When InCo3BiS2 [R-3m, #166] ((0001) in-plane biaxial strain of +3%) is calculated with revTPSS, the calculated band gap is 0.00 eV.

When LiIn3As2Se2 [P-4m2, #115] is calculated with HSE06, the calculated smallest direct gap is 0.949 eV.

When rock-salt SnSe [Fm-3m] (+1.6% biaxial strain in the (001) plane) is calculated with LDA, the energy relative to the unstrained cell is 5.303 meV/atom and the mean in-plane stress, positive in tension is 2.440 GPa.

We ran LDA on In4Sb3P [P-43m, #215] (remark: doubtful: it includes the strain energy of another functional's geometry) and found that its formation energy is -0.09 eV per atom.

When Ga3InP4 [P3m1, #156] is calculated with PET-MAD-S 1.6+D3(BJ) (machine-learned potential), the volume is 21.3 Å³ per atom.

In the lab, Mn3Ge (D0_22, I4/mmm) shows a saturation moment per atom of 0.23 μB (298 K, composition Mn3.4Ge). We ran revTPSS on D03 Mn3Ge (remark: doubtful) and found that its net magnetic moment is 0.25 μB per atom.

We ran PBE on a freestanding sheet of CdBr2 and found that its electron affinity is 4.10 eV.

When Mo3Fe3AlGe [Pm, #6] ((010) in-plane biaxial strain of +1.6%) is calculated with PET-OMat-S (machine-learned potential), the energy relative to the unstrained cell is 7.052 meV/atom and the mean in-plane stress, positive in tension is 4.837 GPa.

We ran PBE on La2GaScO6 [R-3, #148] and found that its calculated band gap is 4.48 eV.

We ran TPSS on PdInSn2 [P-3m1, #164] and found that its density of states within about 0.2 eV of the Fermi level is 0.404 states/eV per atom and its mean Fermi velocity is 7.399 10⁵ m/s.

In experiments on unstrained LaAlO3 (R-3c), the volume is 11.05 Å³/atom (diffraction). When rhombohedral LaAlO3 [R-3c, #167] ((0001) in-plane biaxial strain of +0.8%) is calculated with PET-OMat-S (machine-learned potential), the volume is 11.3 Å³ per atom.

When MgGeNSb [P3m1, #156] is calculated with MACE-MPA-0 (machine-learned potential), the bulk modulus is 49 GPa.

Measurements on SnS (orthorhombic, Pnma) find a smallest direct gap of 1.3 eV (bulk). We ran r²SCAN+rVV10 on SnS [F-43m, #216] (remark: doubtful: the gap is so narrow that the bands may be crossed or inverted) and found that its calculated smallest direct gap is 0.687 eV.

When Pd5NiTe6 [P-3m1] (on the lattice of Cr5NiTe6) is calculated with WC, the density of states within about 0.4 eV of the Fermi level is 0.594 states/eV per atom.

We ran SCAN on ScAl3N4 [Cm, #8] (remark: doubtful) and found that its hole mass (harmonic mean over directions) is 2.024 m_e.

When Ag6InSn [P4/mmm] (-1.5% biaxial strain in the (001) plane) is calculated with r²SCAN, the volume is 18.5 Å³ per atom.

Experimentally, unstrained Mn2N (phase not stated) has a density of 6.572 g/cm³ (X-ray density). When ζ-Mn2N (+2.4% uniaxial deformation along [001]) is calculated with PBE, the lattice constant a is 4.359 Å, the lattice constant b is 5.508 Å, the lattice constant c is 4.932 Å, the density is 6.949 g/cm³, the mean distance to the nearest neighbour is 1.926 Å and the shortest distance from Mn to its first shell of neighbours is 1.926 Å.

We ran LDA on TaNbAl6 [C2/m] and found that its mean distance from the Ta site to its 12 nearest neighbours is 2.791 Å.

When Zr2Ni2GeSi3 [Pm, #6] is calculated with SevenNet-l3i5 (machine-learned potential) (remark: doubtful: it relaxed to a cell whose proportions differ from the given one's by over 8%), the bulk modulus is 127 GPa.

When Hf2ZrTiSi4 [Pm] (+1.6% biaxial strain in the (010) plane) is calculated with r²SCAN, the lattice constant a is 5.281 Å, the lattice constant b is 3.695 Å, the lattice constant c is 6.940 Å, the density is 7.460 g/cm³, the mean distance to the nearest neighbour is 2.563 Å and the shortest distance from Si to its first shell of neighbours is 2.431 Å.

When Sr2PbO4 [Pbam, #55] is calculated with PBEsol, the static dielectric constant is 14.0.

We ran MS2 on PbSiCSn [R3m] and found that its density of states within about 0.2 eV of the Fermi level is 0.346 states/eV per atom and its mean Fermi velocity is 8.405 10⁵ m/s.

We ran PBE on Pb2FeTaO6 [Pmm2, #25] ((010) in-plane biaxial strain of +2%) (remark: not the ground state) and found that its longest distance from Pb to its first shell of neighbours is 2.793 Å and its strain normal to the (010) plane is -1.710 %.

When Nb2CN [P4/mmm, #123] ((001) in-plane biaxial strain of +1%) is calculated with optB88-vdW, the density of states within about 0.2 eV of the Fermi level is 0.451 states/eV per atom and the mean Fermi velocity is 7.794 10⁵ m/s.

We ran PBEsol on Cu2TlSe2 [I4/mmm, #139] (lattice fixed to that of Ag2TlSe2) and found that its density of states within about 0.2 eV of the Fermi level is 0.637 states/eV per atom.

We ran PBEsol on Na6SbBi [P-6m2, #187] (lattice fixed to that of Na6AsBi) and found that its elastic constant C33 is 58.31 GPa, its elastic constant C44 is 9.16 GPa, its Poisson's ratio (Hill average) is 0.266, its longitudinal speed of sound in a polycrystal is 3.589 km/s, its transverse speed of sound in a polycrystal is 2.026 km/s and its elastic Debye temperature is 222.1 K.

When CuIn5Se8 [F-43m, #216] is calculated with SevenNet-l3i5 (machine-learned potential), the shear modulus (Hill average) is 13.65 GPa, the Young's modulus (Hill average) is 37.70 GPa, the elastic constant C11 is 60.10 GPa, the elastic constant C12 is 48.89 GPa, the elastic constant C44 is 24.41 GPa and the Poisson's ratio (Hill average) is 0.381.

We ran PET-OMAD-S (machine-learned potential) on Zr3Si3N8 [P31c] and found that its formation energy is -1.25 eV per atom.

We ran CHGNet 0.3.0+D3(BJ) (machine-learned potential) on cubic Sr2ZnMoO6 (-1% uniaxial deformation along [001]) and found that its energy relative to the unstrained cell is 0.481 meV/atom and its uniaxial stress, positive in tension is -1.263 GPa.

When TiSi [Cmmm, #65] is calculated with PBE, the lowest optical phonon at the zone centre (negative if imaginary) is 122.6 cm⁻¹.

We ran r²SCAN on GaAl6N7 [R3m, #160] and found that its mean electron effective mass is 0.39 electron masses.

We ran GFN1-xTB (tight binding) on BP [P6_3/mmc, #194] (remark: doubtful: it relaxed to a cell whose proportions differ from the given one's by over 8%) and found that its density of states within about 0.2 eV of the Fermi level is 0.459 states/eV per atom, its mean Fermi velocity is 8.669 10⁵ m/s and its energy relative to the zinc blende structure is 1081 meV/atom.